LiYSe2 (R-3m, #166) was studied in DFT-PBEsol, where its B_0 equals 46 GPa.
Within DFT-PBEsol, pyrite-type NiAs2 (Pa-3) is found to have a B_0 of 134 GPa.
Within DFT-PBEsol, HfWVC3 (P3m1, #156) is found to have a B_0 of 313 GPa.
Within DFT-PBEsol, ordered Al0.25In0.75N (P-43m, #215) is found to have a B_0 of 150 GPa.
In experiments on Hf (P63/mmc), the bulk modulus is 109 GPa (300 K). hcp Hf (P63/mmc) was studied in DFT-PBEsol, where its B_0 equals 115 GPa.
Within PET-MAD-S 1.6 (machine-learned potential), CsSnAs (P63mc, #186) is found to have a B_0 of 23 GPa.
Experimentally, HgSe (F-43m) at ambient pressure has a bulk modulus of 50 GPa. zinc-blende HgSe (F-43m, #216) (under 2 GPa) was studied in DFT-PBEsol, where its B_0 equals 61 GPa.
ordered Zn0.5Cd0.5Se (P-4m2, #115) was studied in PET-OMAD-S (machine-learned potential), where its B_0 equals 56 GPa.
Ca4Se3S (Pm-3m) was studied in DFT-PBEsol, where its B_0 equals 54 GPa.
Within DFT-PBEsol, vacancy-ordered double perovskite Cs2TeCl6 is found to have a B_0 of 11 GPa.
Within PET-OMAD-S (machine-learned potential), CaCd2P2 (C2/m) is found to have a B_0 of 61 GPa.
blue gold (AuIn2) (under 3 GPa) was studied in DFT-PBEsol, where its B_0 equals 88 GPa.
Within PET-MAD-S 1.6+D3(BJ) (machine-learned potential), Zn3STe2 (I-4m2) is found to have a B_0 of 57 GPa.
In the lab, KTaO3 (Pm-3m) shows a bulk modulus of 235 GPa (cubic perovskite, adiabatic). KTaO3 (Pm-3m) was studied in PET-OMat-S (machine-learned potential), where its B_0 equals 185 GPa.
In experiments on ZnGa2Te4 (alloy, I-42m), the bulk modulus is 39.8 GPa (295 K, diamond-anvil X-ray diffraction to 12.1 GPa). defect chalcopyrite ZnGa2Te4 was studied in DFT-PBEsol, where its B_0 equals 35 GPa.
Within PET-OMat-S (machine-learned potential), Li2CuSb (F-43m) is found to have a B_0 of 53 GPa.
Experiment gives InN (wurtzite, P63mc) a bulk modulus of 139 GPa (from measured elastic constants). InN (F-43m) was studied in PET-OMAD-S (machine-learned potential), where its B_0 equals 131 GPa.
Experimentally, Mg2Si (Fm-3m) has a bulk modulus of 55 GPa. cubic Mg2Si was studied in DFT-PBEsol, where its B_0 equals 56 GPa.
When CoAl (Pm-3m) at ambient pressure is measured, the bulk modulus is 162 GPa. B2 CoAl (under 3 GPa) was studied in PET-OMAD-S (machine-learned potential), where its B_0 equals 193 GPa.
Within DFT-PBE, Ga2BP3 (P3m1, #156) is found to have a B_0 of 93 GPa.
RbW3 (Fm-3m, #225) was studied in DFT-PBEsol, where its B_0 equals 170 GPa.
WMoIrPt (Pmm2, #25) was studied in PET-OMat-S (machine-learned potential), where its B_0 equals 287 GPa.
Within DFT (LDA), ordered Mg0.5Zn0.5Se (P3m1, #156) is found to have a B_0 of 60 GPa.
Within DFT-PBE, RhCuAl2 (Fm-3m) is found to have a B_0 of 154 GPa.